First-principles data

According to DFT (LDA), rocksalt CsF [Fm3̄m] has a Poisson's ratio (Hill average) of 0.341, a longitudinal speed of sound in a polycrystal of 3.130 km/s, a transverse speed of sound in a polycrystal of 1.536 km/s and an elastic Debye temperature of 176.6 K. Experiment gives it a Poisson's ratio of 0.318 (Voigt-Reuss-Hill average of Haussühl's measured elastic constants) and a Debye temperature of 245 K (from measurements near half the Debye temperature).
At the vdW-DF-cx level, GeSnO₃ [Pm3̄m] (with the lattice vectors of GeTiO₃) shows a Poisson's ratio (Hill average) of 0.340, a longitudinal speed of sound in a polycrystal of 7.826 km/s, a transverse speed of sound in a polycrystal of 3.851 km/s and an elastic Debye temperature of 571.8 K.
According to RPBE, Cs₂TaCl₆ [Fm3̄m] has a Poisson's ratio (Hill average) of 0.304, a longitudinal speed of sound in a polycrystal of 2.068 km/s, a transverse speed of sound in a polycrystal of 1.098 km/s and an elastic Debye temperature of 110.1 K.
At the DFT-PBEsol level, GaY₃N₄ [P4̄3m] shows a Poisson's ratio (Hill average) of 0.385, a longitudinal speed of sound in a polycrystal of 5.748 km/s, a transverse speed of sound in a polycrystal of 2.490 km/s and an elastic Debye temperature of 331.7 K.